Computed values

With PET-OMAD-S (machine-learned potential), we obtain for orthorhombic Pd<sub>2</sub>SO (space group Fmmm) a bulk modulus B of 123 GPa.

Calculations on monoclinic NbOCl<sub>2</sub>Br (space group C2/m) (P = 2 GPa) with rVV10 yield a lowest ω<sub>opt</sub>(Γ) (< 0 if imaginary) of -81.38 cm^-1.

With r2SCAN, we obtain for Mo2PtNi (space group Pmmm) a density of electronic states g(E) within roughly 0.2 eV on either side of the Fermi level of 0.769 states/eV per atom, a mean Fermi speed of 3.800 10⁵ m/s, a Hill shear modulus of 105.3 GPa, an isotropic Young's modulus in the Voigt–Reuss–Hill (VRH) scheme of 280.0 GPa, a Poisson's ratio from the Hill-averaged bulk and shear moduli of 0.329 and an aggregate compressional wave velocity V<sub>P</sub> of 5.621 km/s.

Calculations on tetragonal Ag<sub>2</sub>UO<sub>4</sub> (space group I4/mmm) with HISS+SOC yield a stiffness matrix element C33 of 149.9 GPa, a stiffness matrix element C44 of 13.91 GPa and a Poisson's ratio from the Hill-averaged bulk and shear moduli of 0.374.

With r2SCAN, we obtain for rhombohedral Pb<sub>4</sub>SnSe<sub>3</sub>Te<sub>2</sub> (space group R3m) an atomic volume of 31.1 Å^3/atom.

Calculations on Cs2PbCl6 (space group P-3m1) with PBEsol yield a lowest ω<sub>opt</sub>(Γ) (< 0 if imaginary) of 40.22 cm^-1, a mean electronic dielectric constant ε<sub>∞</sub> of 3.433 and an orientationally averaged refractive index in the long-wavelength limit of 1.853.

Calculations on orthorhombic Y<sub>2</sub>ScRh<sub>3</sub>Ni<sub>3</sub>In<sub>3</sub> (space group Imm2) (+1% equibiaxial strain in (010), other strain components zero) with rev-vdW-DF2 yield a density of electronic states g(E) within roughly 0.4 eV on either side of the Fermi level of 0.674 states/eV per atom.

With PBEsol, we obtain for Cs2SrPb2Se4 (space group C2/m) (-1% biaxial strain in the (001) plane) (remark: without LO-TO splitting) a maximum zone-center phonon frequency (no LO-TO splitting) of 176 cm^-1.

With r2SCAN, we obtain for trigonal Cd<sub>3</sub>Zn<sub>3</sub>S<sub>5</sub>Se (space group P3m1) (remark: without LO-TO splitting) a maximum zone-center phonon frequency (no LO-TO splitting) of 337 cm^-1.

Calculations on rhombohedral bismuth(III) telluride (+3% [11-20] uniaxial strain, lateral dimensions fixed) with RS-DDH yield a computed electronic band gap of 0.57 eV. When unstrained Bi2Te3 (rhombohedral tetradymite, R-3m) is measured, the band gap is 0.13 eV (earlier experiments).

Calculations on orthorhombic InSnF<sub>5</sub> (space group Immm) (under biaxial strain of +1.5% in the (001) plane) with PBEsol yield an elastic strain energy of 2.640 meV atom⁻¹ and an average in-plane stress (σ<sub>xx</sub> + σ<sub>yy</sub>)/2 (tensile > 0) of 1.321 GPa.

Calculations on monoclinic Na<sub>2</sub>YScSe<sub>4</sub> (space group P2/m) with r2SCAN yield a static dielectric constant of 14.7.